Simulation summary

VO [Pmmn] by r²SCAN, Reuss's bound at 300 K → Reuss bulk modulus KR at 300 K (r2SCAN) 177.6 GPa
Mg3BeSi2O8 [R3] by r²SCAN, Reuss's bound at 300 K → Reuss bulk modulus KR at 300 K (r2SCAN) 124.1 GPa
BaEuF4 [P21/m] by r²SCAN, Reuss's bound at 300 K → Reuss bulk modulus KR at 300 K (r2SCAN) 55.6 GPa
perovskite samarium scandium oxide by r²SCAN, Reuss's bound at 300 K → Reuss bulk modulus KR at 300 K (r2SCAN) 169.6 GPa
CaHgO2 [R-3m] by r²SCAN, Reuss's bound at 300 K → Reuss bulk modulus KR at 300 K (r2SCAN) 65.6 GPa
Sr4Re6O19 [P-3m1] by r²SCAN, Reuss's bound at 300 K → Reuss bulk modulus KR at 300 K (r2SCAN) 147.6 GPa
CaAs2O6 [P-31m] by r²SCAN, Reuss's bound at 300 K → Reuss bulk modulus KR at 300 K (r2SCAN) 116.1 GPa
Ba2In2O4(O2) [Amm2] by r²SCAN, Reuss's bound at 300 K → Reuss bulk modulus KR at 300 K (r2SCAN) 99.6 GPa
LuZrCo4 [F-43m] by r²SCAN, Reuss's bound at 300 K → Reuss bulk modulus KR at 300 K (r2SCAN) 173.9 GPa
phenakite-type Be2GeO4 by r²SCAN, Reuss's bound at 300 K → Reuss bulk modulus KR at 300 K (r2SCAN) 168.5 GPa
Cu3Sn [P63/mmc] by r²SCAN, Reuss's bound at 300 K → Reuss bulk modulus KR at 300 K (r2SCAN) 111.5 GPa; vs experimental value: Cu3Sn (Pmmn): bulk modulus 113.8 GPa (ultrasonic pulse-echo)
Ca2Si5N8 [Cc] by r²SCAN, Reuss's bound at 300 K → Reuss bulk modulus KR at 300 K (r2SCAN) 170.1 GPa
Cu2MnIn [Fm-3m] by r²SCAN, Reuss's bound at 300 K → Reuss bulk modulus KR at 300 K (r2SCAN) 103.1 GPa
Ru9Pd7As48 [R-3] by r²SCAN, Reuss's bound at 300 K → Reuss bulk modulus KR at 300 K (r2SCAN) 117.3 GPa
Ge3N4 (germanium(IV) nitride) [I-43d] by r²SCAN, Reuss's bound at 300 K → Reuss bulk modulus KR at 300 K (r2SCAN) 202.4 GPa; vs experimental value: Ge3N4 (γ, spinel, Fd-3m): bulk modulus 295 GPa (equation of state)
MgHfO3 (magnesium hafnate) [R3c] by r²SCAN, Reuss's bound at 300 K → Reuss bulk modulus KR at 300 K (r2SCAN) 166.2 GPa